{"compound": "Ge₅Sb₄I₁₀", "space_group": "P3̄m1, trigonal", "method": "r2SCAN+rVV10", "volume [Å³ per atom]": 35.1}
{"compound": "potassium lanthanum vanadium oxide (KLa₂VO₅)", "space_group": "I4/mcm, tetragonal", "method": "PBE", "volume [Å³ per atom]": 15.6}
{"compound": "cesium lead bromide (CsPbBr₃)", "space_group": "P4/mbm, tetragonal", "method": "r2SCAN+rVV10", "volume [Å³ per atom]": 39.5, "experiment": "CsPbBr3 (Pnma): volume = 39.66 Å³/atom (293 K, diffraction)"}
{"compound": "Sm-Pt-Al compound Sm₃Pt₄Al₄", "space_group": "Immm, orthorhombic", "method": "PBE", "volume [Å³ per atom]": 19.8}
{"compound": "KCu₄Sb₂Se₂", "space_group": "P4/mmm, tetragonal", "method": "r2SCAN+rVV10", "volume [Å³ per atom]": 20.7}
{"compound": "zirconium iridium boride (ZrIrB)", "space_group": "Pnma, orthorhombic", "method": "PBE", "volume [Å³ per atom]": 13.8}
{"compound": "vanadium molybdenum oxide (VMoO₅)", "space_group": "P4/n, tetragonal", "method": "r2SCAN+U+rVV10", "volume [Å³ per atom]": 12.7, "experiment": "volume = 13.30 Å³/atom (diffraction)"}
{"compound": "Sc-Cu-Be compound Sc₂Cu₈Be₉", "space_group": "R3̄m, rhombohedral", "method": "r2SCAN", "volume [Å³ per atom]": 10.9}
{"compound": "thorium cobalt boride (ThCoB₄)", "space_group": "Cmmm, orthorhombic", "method": "r2SCAN", "volume [Å³ per atom]": 10.6}
{"compound": "Pr-Sm-Au compound Pr₃Sm₂Au₄", "space_group": "P6₃/mcm, hexagonal", "method": "r2SCAN", "volume [Å³ per atom]": 27.3}
{"compound": "thallium aluminum sulfide (TlAlS₂)", "space_group": "C2/c, monoclinic", "method": "PBE", "volume [Å³ per atom]": 28.6}
{"compound": "lithium magnesium tungsten oxide (Li₄MgWO₆)", "space_group": "C2, monoclinic", "method": "r2SCANh", "volume [Å³ per atom]": 8.9}
{"compound": "TlCdBr3", "space_group": "Cmcm", "method": "r2SCAN+rVV10", "volume [Å³ per atom]": 29.6, "experiment": "TlCdBr3 (Pnma): volume = 29.86 Å³/atom (diffraction)"}
{"compound": "sodium copper oxide (NaCu₂O₃)", "space_group": "Cmmm, orthorhombic", "method": "r2SCAN", "volume [Å³ per atom]": 11.7}
{"compound": "Ni₉O₈(O₂)", "space_group": "P3̄m1, trigonal", "method": "r2SCAN+U", "volume [Å³ per atom]": 9.2}
{"compound": "lithium cobalt germanide (LiCoGe)", "space_group": "P6₃/mmc, hexagonal", "system": "NM calculation", "method": "r2SCAN", "volume [Å³ per atom]": 12.1}